With AM05, we obtain for Ba2Sr6Mg (No. 71) a density of states within about 0.4 eV of the Fermi level of 1.074 states/eV per atom.

Calculations on B replacing C (B_C) in KC (No. 142) (1 out of 16) with HSE06 hybrid DFT yield a calculated widest gap near the Fermi level of 2.074 eV, a calculated gap between filled and empty levels of 2.074 eV, a net spin moment of the cell of 1 μB and a largest spin moment on one atom of 0.166 μB.

Calculations on InGaAl2BSb5 (No. 8) with r2SCAN meta-GGA (remark: doubtful: the gap is so narrow that the bands may be inverted) yield an electron effective mass of 0.08 m_e.

Calculations on Si substituting for Ga (next to 4 As) in In2GaAs2Sb (Pmm2) (1 in 4) with mBEEF (remark: doubtful: it includes the strain energy of another functional's geometry) yield a substitution energy of 1.35 eV.

With r2SCAN meta-GGA, we obtain for the (001) face of barium triselenide (BaSe3) (No. 63) (film 8.8 angstroms in thickness) a calculated band gap of 0.85 eV. In experiments on bulk BaSe3 (P-421m), the band gap is 1.6 eV (powder, optical absorption edge).

Calculations on a neutral Sc monovacancy (V_Sc) (15-fold site) in Sc3Pd2Zn7 (No. 12) (supercell size: 36 atoms, reference: pure elements) with SOGGA (remark: doubtful: it includes the strain energy of another functional's geometry) yield a formation energy of 1.94 eV.

Calculations on the (110) surface of Ca2Ni3O8 (C2/m) (15.0 Å film) with BEEF-vdW yield an ionization potential of 5.44 eV.

With r2SCAN meta-GGA, we obtain for a neutral Sr monovacancy (V_Sr) (20-fold site) in SrPt3 (No. 166) (36-atom supercell, Pt-rich conditions) a formation energy of 1.27 eV.

With r²SCAN+D3(BJ), we obtain for Pt2BiSe3 (No. 166) a density of states within about 0.4 eV of the Fermi level of 0.427 states/eV per atom.

Calculations on CaMg3Ti4O12 (No. 6) with BEEF-vdW yield a volume of 10.6 Å³/atom.

With HISS, we obtain for a (101) film of CaCl2 (about 14 Å thick, with F for the outermost Cl) a calculated smallest direct gap of 6.546 eV.

With HSEsol, we obtain for the TaNb2Mo3(010) surface (No. 38) (film 9.6 angstroms in thickness) (remark: doubtful: it includes the strain energy of another functional's geometry) a surface energy of 3.53 J/m2.